Calculated properties

## triclinic Au2In2Te3Se [P1]
r2SCAN results
formation energy: -0.30 eV per atom

## trigonal Zn6SeS5 [P31m]
r2SCAN+D3(BJ) results
computed band gap: 2.67 eV

## tetragonal Ca2AgIn [P4/mmm]
rev-vdW-DF2 results
density of states within about 0.2 eV of the Fermi level: 0.637 states/eV per atom

## monoclinic Sr4Pd3PtAs4 [C2]
r2SCAN results
density: 6.904 g/cm³
mean distance to the nearest neighbour: 2.751 Å
lattice constant a: 6.108 Å
lattice constant b: 15.02 Å
lattice constant c: 6.107 Å
β of the conventional cell: 90.65 °

## trigonal Ge2Sn4Se5Te [P3m1], -1% biaxial strain parallel to (11-20)
r2SCAN results
volume: 26.9 Å³ per atom

## trigonal CsRbWF6 [P3m1]
r2SCAN results
density of states within about 0.2 eV of the Fermi level: 1.553 states/eV per atom

## monoclinic ScGa2AlN4 [P2/m]
PBEsol results
mean distance from the Ga site to its 6 nearest neighbours: 2.125 Å

## orthorhombic Rh6GaSn [Cmmm]
SCAN+rVV10 results
volume: 14.2 Å³ per atom

## Ni3Pd [I4/mmm], on the lattice of Pt3Pd
MACE-MPA-0 (machine-learned potential) results
lowest optical phonon at the zone centre (negative if imaginary): 37.61 cm⁻¹

## HgBr [I4/mmm]
rev-vdW-DF2 results
volume: 30.6 Å³ per atom
lab value: volume 30.00 Å³/atom (diffraction)

## AgInC4N4 [P-43m], at 6 GPa
PET-OMAD-S (machine-learned potential) results
volume: 22.5 Å³ per atom

## rhombohedral NiTe [R-3m], [1-100] axis strained uniaxially by +2%
HSE06+D3(BJ) results
density of states within about 0.2 eV of the Fermi level: 0.471 states/eV per atom
mean Fermi velocity: 7.260 10⁵ m/s
energy relative to the unstrained cell: 0.472 meV/atom
uniaxial stress, positive in tension: 0.698 GPa

## Sc2YAl2N5 [R3m]
HSE06 results
volume: 10.7 Å³ per atom

## orthorhombic MgCu2SiS4 [Pmn21], -3.6% biaxial (010) strain at constant perpendicular cell length
rev-vdW-DF2 results
computed smallest direct gap: 2.124 eV
lab value: unstrained MgCu2SiS4 (Pmn21): optical gap 3.2 eV (at an unstated temperature, by diffuse reflectance)

## ScZrBi [I4/mmm]
PBEsol results
density of states within about 0.2 eV of the Fermi level: 0.997 states/eV per atom
shear modulus (Hill average): 32.91 GPa
Young's modulus (Hill average): 87.10 GPa
elastic constant C11: 107.5 GPa
elastic constant C12: 76.24 GPa
elastic constant C13: 53.76 GPa

## rhombohedral Pt6Te3Se [R3]
HSE06 results
computed band gap: 0.00 eV